DFT results

1. rock-salt BaSe: DFT-PBEsol (remark: without LO-TO splitting) ω_max(Γ) 108 cm-1; vs measured: highest zone-centre phonon = 100 cm⁻¹ (infrared reflection TO mode)
2. HfVN2 [R3m]: PET-OMat-S (machine-learned potential) (remark: without LO-TO splitting) ω_max(Γ) 526 cm-1
3. tetragonal AlHf2N4Nb [I-4m2, tetragonal]: SevenNet-l3i5 (machine-learned potential) (remark: without LO-TO splitting) ω_max(Γ) 554 cm-1
4. HfNiSi [F-43m], at 2 GPa: PET-OMat-S (machine-learned potential) (remark: without LO-TO splitting) ω_max(Γ) 312 cm-1
5. cubic Mg2Sn, +3% biaxial (001) strain at constant perpendicular cell length: optB88-vdW (remark: without LO-TO splitting) ω_max(Γ) 215 cm-1; vs measured: unstrained Mg2Sn (antifluorite, Fm-3m): highest zone-centre phonon = 221 cm⁻¹ (ceramic, 300 K, Raman spectroscopy)
6. rock-salt PbSe [Fm-3m], at 6 GPa: DFT-PBE (remark: without LO-TO splitting) ω_max(Γ) 79 cm-1; vs measured: PbSe (NaCl type, Fm-3m) at ambient pressure: zone-centre TO phonon = 44 cm⁻¹ (77 K)
7. tetragonal HgSeTe2Zn2 [I-4m2, tetragonal]: DFT-PBEsol (remark: without LO-TO splitting) ω_max(Γ) 191 cm-1
8. NiAs-type NiSb, 15 GPa: PET-OMat-S (machine-learned potential) (remark: without LO-TO splitting) ω_max(Γ) 323 cm-1
9. rock-salt SrO [Fm-3m], at 6 GPa: DFT-PBEsol (remark: without LO-TO splitting) ω_max(Γ) 241 cm-1; vs measured: SrO (Fm-3m) at ambient pressure: highest zone-centre phonon = 224.2 cm⁻¹ (TO mode)
10. c-AsB: DFT-PBEsol (remark: without LO-TO splitting) ω_max(Γ) 691 cm-1; vs measured: highest zone-centre phonon = 697.7 cm⁻¹ (zinc blende, single crystal, Raman spectroscopy)
11. Hf2TiZrN4 [I-4m2]: PET-MAD-S 1.6 (machine-learned potential) (remark: without LO-TO splitting) ω_max(Γ) 548 cm-1
12. tetragonal AlB2N2P [I-4m2, tetragonal]: PET-MAD-S 1.6 (machine-learned potential) (remark: without LO-TO splitting) ω_max(Γ) 947 cm-1